{"formula": "TiPd3", "sg": "Pmmn", "xc": "MS0", "remark": "doubtful: it includes the strain energy of another functional's geometry", "formation energy [eV per atom]": -0.7, "observed": "TiPd3 (P63/mmc): formation enthalpy = -260 kJ/mol"}
{"formula": "Ag2BrI", "sg": "P4/mmm", "case": "in the unit cell of Na2BrI", "xc": "PBEsol+D3", "shear modulus (Hill average) [GPa]": 6.93, "Young's modulus (Hill average) [GPa]": 18.77, "elastic constant C11 [GPa]": 33.28, "elastic constant C12 [GPa]": 15.69, "elastic constant C13 [GPa]": 16.74}
{"formula": "Ta5MoCo4", "sg": "P4/mmm", "xc": "EAM (force field)", "lowest optical phonon at the zone centre (negative if imaginary) [cm⁻¹]": 51.80}
{"formula": "AgAlO2", "sg": "R-3m", "case": "in the unit cell of AgGaO2", "xc": "DFT (r2SCAN)", "calculated band gap [eV]": 1.7, "observed": "unstrained AgAlO2 (R-3m): optical gap = 3.6 eV (powder, diffuse reflectance)"}